Ba3 O9 Sn1 Ti1 Zr1 (Amm2) by LDA (remark: doubtful: it includes the strain energy of another functional's geometry) → energy of mixing from Ba3Ti2SnO9 and Ba3Zr2SnO9 in the Cmmm structure 3.440 meV/atom
Ag5Pb2O6 (P-31m) by LDA → density of states within about 0.4 eV of the Fermi level 0.124 states/eV per atom
Bi1 Br2 Cl2 Li1 (Cmmm), sheet, 3L by r²SCAN+rVV10 → electron affinity 3.97 eV
Al5 Mo1 (P6₃22), substitutional Ga impurity at the Al site (Ga_{Al}) (site 2 of 3), sublattice concentration 1/30 by LDA (remark: doubtful: it includes the strain energy of another functional's geometry) → substitution energy 0.37 eV
alpha-Sr2VO4 (I4/mmm) by r2SCAN → density of states within about 0.2 eV of the Fermi level 0.281 states/eV per atom, spin polarisation near the Fermi level 97.24 %, largest spin moment on one atom 0.998 μB
Pb1 Se3 Sn1 (R3m), sheet, 2L by vdW-DF-cx → density of states within about 0.2 eV of the Fermi level 0.314 states/eV per atom
bismoclite (bismuth oxychloride), sheet, 1-layer by PBE+D4 → calculated smallest direct gap 3.474 eV [measured: bulk BiOCl (P4/nmm): smallest direct gap = 3.5 eV (298 K, optical absorption)]
WThB4 (Cmmm), substitutional Ba impurity at the Th site, 1-in-4 replacement by PBEsol → substitution energy 3.21 eV
ordered Mg₀.₂₅Zn₀.₇₅O (P3m1), substitutional Sn impurity at the Zn site (Sn_{Zn}) (site 1 of 6), 16.7% Sn doping by HSE06 → calculated widest gap near the Fermi level 0.214 eV, calculated gap between filled and empty levels 0.214 eV [measured: Mg0.25Zn0.75O (alloy, P63mc): band gap = 3.83 eV (film, optical absorption)]
zinc-blende cadmium selenide (F4̄3m), (110) facet, film thickness 8.6 Å by BLYP+D3(BJ) → ionization potential 5.48 eV [measured: CdSe (phase not stated): ionisation energy = 6.62 eV (single crystal, (110) face, 1x1 surface)]
Cr2 Mo1 S6 (C2/m) by PBE+D3(BJ) → formation energy -0.73 eV per atom
ZrNCl (R-3m), sheet, 1 layer by r²SCAN+rVV10 → electron affinity 4.74 eV